First-principles data

We ran SOGGA on the Sb2Se3 (010) surface [P2_1/m, No. 11] (8.0 Å thick layer) and found that its IP is 5.05 eV. In experiments on Sb2Se3 (orthorhombic, Pbnm setting, Pnma), the ionisation energy is 5.13 eV ((100) face, XPS valence band edge and secondary electron cut-off).
We ran DFT-HSE06 on the Ag2SiSeTe2 (010) surface [Cmc2_1, No. 36] (3.7 Å thick layer) and found that its average nearest-neighbor distance is 2.428 Å, its z_max − z_min of the slab's atomic positions is 2.367 Å and its shortest interatomic contact is 2.183 Å.
When the Mg8SiSn3 (111) surface [Pm-3m, No. 221] (7.7 Å thick layer) is calculated with DFT-HSE06, the IP is 3.68 eV.
We ran SOGGA on Mg14InBi [P4/mmm] and found that its electronic density of states near the Fermi level (within about 0.4 eV) is 0.413 states/eV per atom.
We ran vdW-DF2 on a neutral H interstitial in Ir3PtAl4 [P4/mmm] (32-atom cell) and found that its electronic density of states near the Fermi level (within about 0.4 eV) is 0.211 states/eV per atom.
We ran DFT-r2SCAN on the (101) surface plane of strontium rhodium arsenide (SrRh2As2) [I4/mmm, No. 139] (19.1 Å thick layer) and found that its work function φ is 4.29 eV.
We ran HISS on Hf4TaNbSe6Te6 [P1] (remark: doubtful: it includes the strain energy of another functional's geometry) and found that its formation energy referenced to the Cm phases of Hf2TaSe3Te3 and Hf2NbSe3Te3 is -1.237 meV/atom.
We ran DFT-HSE06 on the InGa2P2Sb (010) surface [Imm2, No. 44] (4.1 Å thick layer) and found that its calculated minimum vertical band gap is 1.222 eV.
When V_Ni^0 (site 3 of 3) in Fe-Pt-Ni compound FePt2Ni5 [Cmmm, No. 65] (supercell of 32 atoms) is calculated with DFT-PBEsol, the electronic density of states near the Fermi level (within about 0.4 eV) is 1.209 states/eV per atom, the degree of spin polarisation around EF is -38.41 %, the net magnetic moment of the simulation cell (spin only) is 26.31 Bohr magnetons and the max. atomic spin moment ms is 2.990 Bohr magnetons.
We ran TASK on MgGeP2 [Fdd2, No. 43] and found that its strong-absorption edge at α = 10 × 10⁴ cm⁻¹ is 3.068 eV, its R(589 nm) is 24.26 %, its refractive index at 589 nm is 2.942, its absorption index k at 589 nm is 0.000, its refractive index at 193 nm is 2.154 and its absorption index k at 193 nm is 2.407.
We ran DFT-HSE06 on a (010) surface slab of Cr-Rh compound CrRh2 (film thickness ca. 14 Å, Miller–Bravais indices {10-10} in the underlying hexagonal lattice) and found that its calculated electronic band gap is 0.00 eV.
We ran TPSS on the Al3PAs2 (010) surface [Imm2, No. 44] (17.9 Å thick layer) and found that its IP is 5.50 eV.
When USiSe [I4/mmm, No. 139] is calculated with DFT-PBEsol, the unit-cell parameter a is 3.851 Å and the length of lattice vector c is 15.87 Å.
When the (001) surface plane of iridium bismuth telluride (IrBiTe) [P2_13, No. 198] (6.5 Å thick layer) is calculated with DFT-HSE06 (remark: doubtful: it includes the strain energy of another functional's geometry), the surface energy γ is 0.86 J/m2.
We ran DFT-HSE06 on the (100) surface plane of Ba-Sr-Zn compound BaSr2Zn4 [Immm, No. 71] (8.8 Å thick layer) (remark: doubtful: it includes the strain energy of another functional's geometry) and found that its surface energy γ is 0.52 J/m2.
We ran DFT (LDA) on Sb4STe5 [Pm, No. 6] (remark: doubtful: it includes the strain energy of another functional's geometry) and found that its E_form is -0.12 eV/atom.